{"formula": "trigonal Ni2Ag3Cu11", "sg": "P3m1, #156", "xc": "PET-OMat-S (machine-learned potential)", "shear modulus (VRH average) [GPa]": 44.18, "VRH Young's modulus [GPa]": 119.5, "C11 [GPa]": 201.7, "C12 [GPa]": 117.4, "C13 [GPa]": 87.92, "C33 [GPa]": 220.9}
{"formula": "monoclinic Hf2Ta3WC6", "sg": "Cm, #8", "xc": "MACE-MPA-0 (machine-learned potential)", "shear modulus (VRH average) [GPa]": 221.9, "VRH Young's modulus [GPa]": 548.8}
{"formula": "tetragonal GeO2", "sg": "P4_2/mnm, #136", "case": "constrained to the TiO2 lattice", "xc": "rigid-ion Morse (force field)", "shear modulus (VRH average) [GPa]": 99.44, "VRH Young's modulus [GPa]": 246.1, "C11 [GPa]": 262.1, "C12 [GPa]": 41.47, "C13 [GPa]": 125.2, "C33 [GPa]": 360.2, "lab value": "unstrained GeO2 (P42/mnm): C11 337.2 GPa (single crystal, ultrasonics), C13 187.4 GPa (single crystal, ultrasonics); unstrained GeO2 (rutile structure, P42/mnm): shear modulus 150.8 GPa (298 K, isotropic average), C12 188.2 GPa (298 K), C33 599.4 GPa (298 K); unstrained GeO2 (tetragonal, P42/mnm): Young's modulus 378 GPa"}
{"formula": "coloradoite (HgTe)", "xc": "PBE+D3", "remark": "doubtful", "shear modulus (VRH average) [GPa]": 13.61, "VRH Young's modulus [GPa]": 37.31, "C44 [GPa]": 20.06, "aggregate shear-wave velocity VS [km/s]": 1.343, "Debye temperature ΘD from the average sound velocity [K]": 136.4, "lab value": "shear modulus 14.7 GPa, Young's modulus 39.4 GPa (290 K, Hill average from single-crystal stiffnesses), C44 20.4 GPa (single crystal, 290 K), Debye temperature 144 K (sphalerite, 0 K)"}
{"formula": "rhombohedral GdGaO3", "sg": "R3c, #161", "xc": "MACE-MPA-0 (machine-learned potential)", "shear modulus (VRH average) [GPa]": 59.62, "VRH Young's modulus [GPa]": 153.6, "C11 [GPa]": 278.3, "C12 [GPa]": 147.4, "C13 [GPa]": 70.92, "C33 [GPa]": 113.0}
{"formula": "Fe2CoNi", "sg": "P4/mmm", "xc": "MACE-MPA-0 (machine-learned potential)", "shear modulus (VRH average) [GPa]": 59.95, "VRH Young's modulus [GPa]": 162.0, "C11 [GPa]": 208.2, "C12 [GPa]": 182.8, "C13 [GPa]": 162.4, "C33 [GPa]": 205.2}
{"formula": "monoclinic TaNbMoSi6", "sg": "P2, #3", "xc": "PET-MAD-S 1.6 (machine-learned potential)", "shear modulus (VRH average) [GPa]": 146.9, "VRH Young's modulus [GPa]": 345.3}
{"formula": "RbScOSe", "sg": "Pmm2", "xc": "MACE-MPA-0 (machine-learned potential)", "remark": "doubtful: it relaxed to a cell whose proportions differ from the given one's by over 8%", "shear modulus (VRH average) [GPa]": 8.96, "VRH Young's modulus [GPa]": 24.93, "Hill-averaged Poisson ratio": 0.391, "speed of sound (longitudinal, polycrystalline) [km/s]": 3.826, "aggregate shear-wave velocity VS [km/s]": 1.618, "Debye temperature ΘD from the average sound velocity [K]": 180.8}
{"formula": "monoclinic Pd3Ni5Si8", "sg": "Pm, #6", "xc": "MACE-MPA-0 (machine-learned potential)", "shear modulus (VRH average) [GPa]": 67.43, "VRH Young's modulus [GPa]": 176.9}
{"formula": "monoclinic Al4P2AsSb", "sg": "Cm, #8", "xc": "DFT-r2SCAN", "shear modulus (VRH average) [GPa]": 43.96, "VRH Young's modulus [GPa]": 110.4, "Hill-averaged Poisson ratio": 0.256, "empirical-model Hv [GPa]": 6.638, "speed of sound (longitudinal, polycrystalline) [km/s]": 6.385}
{"formula": "trigonal HgZn3S2Se2", "sg": "P3m1, #156", "xc": "SevenNet-0 (machine-learned potential)", "shear modulus (VRH average) [GPa]": 20.01, "VRH Young's modulus [GPa]": 53.58, "C11 [GPa]": 82.62, "C12 [GPa]": 45.52, "C13 [GPa]": 35.87, "C33 [GPa]": 100.2}
{"formula": "monoclinic TiTa4NbC6", "sg": "Cm, #8", "xc": "PET-OMAD-S (machine-learned potential)", "shear modulus (VRH average) [GPa]": 156.7, "VRH Young's modulus [GPa]": 398.2, "Hill-averaged Poisson ratio": 0.270, "speed of sound (longitudinal, polycrystalline) [km/s]": 6.441, "aggregate shear-wave velocity VS [km/s]": 3.613, "Debye temperature ΘD from the average sound velocity [K]": 541.6}
{"formula": "monoclinic WMo3N4", "sg": "P2/m, #10", "xc": "PET-OMat-S (machine-learned potential)", "shear modulus (VRH average) [GPa]": 217.9, "VRH Young's modulus [GPa]": 540.7}
{"formula": "tetragonal Sn2Si3Ge5", "sg": "I-4m2, #119", "xc": "GFN1-xTB (tight binding)", "shear modulus (VRH average) [GPa]": 29.68, "VRH Young's modulus [GPa]": 78.30, "C11 [GPa]": 120.5, "C12 [GPa]": 41.13, "C13 [GPa]": 57.36, "C33 [GPa]": 97.42}
{"formula": "cubic Pd", "sg": "Fm-3m, #225", "xc": "GFN1-xTB (tight binding)", "shear modulus (VRH average) [GPa]": 12.70, "VRH Young's modulus [GPa]": 37.04, "C11 [GPa]": 155.0, "C12 [GPa]": 147.3, "C44 [GPa]": 26.54, "Hill-averaged Poisson ratio": 0.459, "lab value": "shear modulus 44 GPa (fcc), Young's modulus 117 GPa (99.5% purity), C11 222.13 GPa (single crystal, 293 K, ultrasonic), C12 176.04 GPa (single crystal, 300 K), C44 71.2 GPa (0 K, low-temperature limit), Poisson's ratio 0.39 (fcc)"}
{"formula": "Mn3Co3Ga2N2", "sg": "Pmmm", "xc": "PET-OMat-S (machine-learned potential)", "shear modulus (VRH average) [GPa]": 82.77, "VRH Young's modulus [GPa]": 212.8}
{"formula": "orthorhombic CoCu3", "sg": "Pmmm, #47", "xc": "EAM (force field)", "shear modulus (VRH average) [GPa]": 55.34, "VRH Young's modulus [GPa]": 145.5, "Hill-averaged Poisson ratio": 0.314, "speed of sound (longitudinal, polycrystalline) [km/s]": 4.794, "aggregate shear-wave velocity VS [km/s]": 2.495, "Debye temperature ΘD from the average sound velocity [K]": 366.6}
{"formula": "cubic AuCd", "sg": "Pm-3m, #221", "case": "constrained to the AuZn lattice", "xc": "PET-OMat-S (machine-learned potential)", "shear modulus (VRH average) [GPa]": 36.02, "VRH Young's modulus [GPa]": 102.9, "C11 [GPa]": 242.4, "C12 [GPa]": 234.9, "C44 [GPa]": 102.7, "Hill-averaged Poisson ratio": 0.428, "lab value": "unstrained AuCd (bcc, Pm-3m): C11 90.3 GPa (single crystal, ordered), C44 43.9 GPa (single crystal, ordered); unstrained AuCd (bcc, ordered, Pm-3m): C12 82.9 GPa (single crystal)"}
{"formula": "Sc3GaSi", "sg": "Pm-3m", "xc": "rev-vdW-DF2", "shear modulus (VRH average) [GPa]": 38.64, "VRH Young's modulus [GPa]": 95.33, "C11 [GPa]": 171.4, "C12 [GPa]": 3.76, "C44 [GPa]": 21.64, "Hill-averaged Poisson ratio": 0.234}
{"formula": "hexagonal K3Mo2Cl9", "sg": "P6_3/mmc, #194", "xc": "MACE-MPA-0+D3(BJ) (machine-learned potential)", "shear modulus (VRH average) [GPa]": 8.04, "VRH Young's modulus [GPa]": 20.64, "C11 [GPa]": 29.62, "C12 [GPa]": 12.61, "C13 [GPa]": 6.91, "C33 [GPa]": 31.34}
{"formula": "orthorhombic PtRuGeSi", "sg": "Pmc2_1, #26", "xc": "MACE-MPA-0 (machine-learned potential)", "shear modulus (VRH average) [GPa]": 65.84, "VRH Young's modulus [GPa]": 173.9}
{"formula": "trigonal In2CS", "sg": "P3m1, #156", "xc": "PET-OMAD-S (machine-learned potential)", "shear modulus (VRH average) [GPa]": 32.24, "VRH Young's modulus [GPa]": 83.77, "C11 [GPa]": 132.1, "C12 [GPa]": 55.67, "C13 [GPa]": 30.17, "C33 [GPa]": 131.0}
{"formula": "cubic Au2Na", "sg": "Fd-3m, #227", "xc": "PET-MAD-S 1.6 (machine-learned potential)", "shear modulus (VRH average) [GPa]": 27.58, "VRH Young's modulus [GPa]": 73.65, "C11 [GPa]": 99.38, "C12 [GPa]": 62.03, "C44 [GPa]": 35.82, "Hill-averaged Poisson ratio": 0.335}
{"formula": "vacancy-ordered double perovskite Rb2SnBr6", "xc": "DFT-PBEsol", "shear modulus (VRH average) [GPa]": 6.59, "VRH Young's modulus [GPa]": 16.88, "C11 [GPa]": 18.81, "C12 [GPa]": 9.85, "C44 [GPa]": 8.53, "lab value": "C11 19 GPa (Brillouin scattering / ultrasonics), C12 10.4 GPa (Brillouin scattering / ultrasonics), C44 8.4 GPa (Brillouin scattering / ultrasonics)"}